DFT results

PET-OMAD-S (machine-learned potential) gives Ta₂TiC₃ (space group Immm) a formation energy of -0.84 eV/atom.
PBEsol+D3(BJ) predicts that a free-standing 2D crystal of Sn₂SSe₂Te (space group Pm) (2L) has an average DOS within approximately ±0.2 eV of the Fermi level of 0.112 states/eV per atom.
PET-OMAD-S (machine-learned potential) gives Be2Cd4ZnHgSe8 (space group Cm) a volume of 24.3 Å^3/atom.
PBE predicts that a strontium-on-barium substitution (Sr_Ba) in BaPbZr₂O₆ (space group Pmm2) (substituted fraction x = 1/4) has a computed largest Eg near the Fermi energy of 3.351 eV and a computed gap between the highest occupied and lowest unoccupied levels of 3.351 eV.
PET-OMat-S (machine-learned potential) gives Sc₃Ga₂N₅ (space group C2/m) (remark: without LO-TO splitting) a highest optical phonon frequency at Γ of 602 cm-1.
vdW-DF-cx gives a neutral germanium vacancy defect (Vac_Ge) (site 6 of 8) in SnSi₃Ge₄ (space group Cm) (48-atom supercell) (remark: doubtful: the moment doesn't fit the electron count, so bands are partly filled on this k-mesh) a net spin magnetic moment per cell of 0.935 μ_B and a maximum atom-resolved spin moment of 0.157 μ_B.
HSE06 gives the (100) surface of InAl2PAs2 (space group Imm2) (8.2 Å film) a conduction band minimum below the vacuum level of 3.83 eV.
revPBE predicts that V substituting for W in WMoO6 (space group Pc) (1 in 4) has a computed gap between the highest occupied and lowest unoccupied levels of 0.000 eV.
PBE+D3 predicts that a free-standing 2D crystal of beta-gallium monosulfide (4L) has a conduction band minimum below the vacuum level of 3.88 eV.
As measured, K2PtCl6 (Fm-3m) has a volume of 24.95 Å³/atom (8 K, diffraction). PBEsol gives antifluorite K2PtCl6 (space group Fm-3m) a volume of 25.4 Å^3/atom.
PBEsol gives Ni₂GaAs (space group Pmc2₁) an average DOS within approximately ±0.2 eV of the Fermi level of 0.345 states/eV per atom, an arithmetic mean of the Voigt and Reuss shear moduli of 62.72 GPa and a Young's modulus (Voigt–Reuss–Hill average) of 164.7 GPa.
TPSS predicts that the (11-20) surface of BiSb (space group R3m) (4.4 Å film) (remark: doubtful: it includes the strain energy of another functional's geometry) has a γ_surf of 0.22 J/m².
HSE06@PBE predicts that the (11-20) surface plane of cesium hexafluoroniobate(V) (space group R-3) (12.0-Å-thick slab) has a conduction band minimum below the vacuum level of 3.14 eV.
LDA gives a bismuth-on-tin substitution (Bi_Sn) in romarchite (tin(II) oxide) (substituted fraction x = 1/16) (remark: doubtful: it includes the strain energy of another functional's geometry) a substitution energy of 1.40 eV.
LDA predicts that InGa₃Sb₄ (space group P-43m) has a volume of 29.3 Å^3/atom.
Experiment gives YTaO4 (P2/c) an optical gap of 5.1 eV (at an unstated temperature, from absorption and luminescence, on a powder). PBE predicts that a (100)-oriented yttrium orthotantalate surface (space group P2₁) (10.2-Å-thick slab) has a computed Eg of 3.03 eV.
PBE gives a mercury-on-indium substitution (Hg_In) in InAl₂N₃ (space group Cmc2₁) (substituted fraction x = 1/6) a net spin magnetic moment per cell of 0.999 μ_B and a maximum atom-resolved spin moment of 0.289 μ_B.
PBEsol predicts that WGeSi (space group I4mm) has an average DOS within approximately ±0.2 eV of the Fermi level of 0.161 states/eV per atom and a mean Fermi speed of 4.921 10⁵ m/s.
r2SCAN+rVV10 predicts that the (010) surface of BaAg2SnSe4 (space group I222) (3.9 Å film) has a valence band maximum below the vacuum level of 5.92 eV.
PBEsol predicts that InGaAl2O6 (space group R3) (remark: doubtful: it includes the strain energy of another functional's geometry) has a formation energy of -2.37 eV/atom.
r2SCAN+rVV10 gives an iron-on-platinum substitution (Fe_Pt) (site 4 of 4) in Pt₄S₃Se₅ (space group P3m1) (substituted fraction x = 1/12) an average DOS within approximately ±0.4 eV of the Fermi level of 0.186 states/eV per atom, a spin polarization P close to the Fermi level of -16.60 %, a net spin magnetic moment per cell of 1.093 μ_B and a maximum atom-resolved spin moment of 1.222 μ_B.
r2SCAN gives an arsenic-on-carbon substitution (As_C) in Si₃C (space group P-1) (substituted fraction x = 1/8) a lattice parameter a of 3.523 angstrom, a b-axis lattice constant of 6.093 angstrom, a length of lattice vector c of 6.202 angstrom, an average nearest-neighbor distance at the doped site of 2.042 angstrom and a per-atom volume change ΔV/V0 of 4.364 %.
MACE-MPA-0 (machine-learned potential) predicts that a (100)-oriented beta-gallium sesquioxide surface (5.9-Å-thick slab) has a γ_surf of 0.39 J/m².
GFN1-xTB (tight binding) gives InGa2Al3As5P (space group Cm) a frequency of the highest optical mode at Γ in the computed cell of 395.2 cm-1 and a mixing enthalpy with respect to Cm InGa₂Al₃P₆ and Cm InGa₂Al₃As₆ of -14.31 meV per atom.